Computed values

monoclinic Al$_{2}$InAs$_{3}$ (Cc) by r2SCANh (remark: without LO-TO splitting) => highest optical phonon frequency at Γ 364 cm^-1
Gd3YO6 (R-3) by DFT (r2SCAN) (remark: without LO-TO splitting) => highest optical phonon frequency at Γ 605 cm^-1
orthorhombic MoBi$_{2}$O$_{6}$ (Aea2) by hybrid DFT (HSE06) (remark: without LO-TO splitting) => highest optical phonon frequency at Γ 983 cm^-1 [observed: MoBi2O6 (gamma, Pca21): highest zone-centre phonon = 853 cm⁻¹ (powder, Raman)]
monoclinic Zn$_{2}$MgSe$_{3}$ (Cc) by r2SCANh (remark: without LO-TO splitting) => highest optical phonon frequency at Γ 300 cm^-1
triclinic TiHf$_{7}$O$_{16}$ (P1) by r2SCANh (remark: without LO-TO splitting) => highest optical phonon frequency at Γ 762 cm^-1
orthorhombic Mg$_{4}$TeSe$_{2}$S (Pmn2$_{1}$) by r2SCANh (remark: without LO-TO splitting) => highest optical phonon frequency at Γ 338 cm^-1
normal spinel Al$_{2}$MgO$_{4}$ by DFT (r2SCAN) (remark: without LO-TO splitting) => highest optical phonon frequency at Γ 769 cm^-1 [observed: highest zone-centre phonon = 768 cm⁻¹ (cubic spinel, single crystal, confocal Raman)]
monoclinic TiHf$_{3}$Pb$_{4}$O$_{12}$ (Pm) by r2SCANh (remark: without LO-TO splitting) => highest optical phonon frequency at Γ 801 cm^-1
cubic MnMg$_{3}$S$_{4}$ (P-43m) by DFT (r2SCAN) (remark: without LO-TO splitting) => highest optical phonon frequency at Γ 337 cm^-1
chalcopyrite AlAgTe$_{2}$ by B3LYP (remark: without LO-TO splitting) => highest optical phonon frequency at Γ 302 cm^-1
Sr6CdHf(BO3)6 (R-3) by r2SCANh (remark: without LO-TO splitting) => highest optical phonon frequency at Γ 1356 cm^-1
orthorhombic AgNa$_{2}$P (Cmcm) by r2SCAN+rVV10 (remark: without LO-TO splitting) => highest optical phonon frequency at Γ 322 cm^-1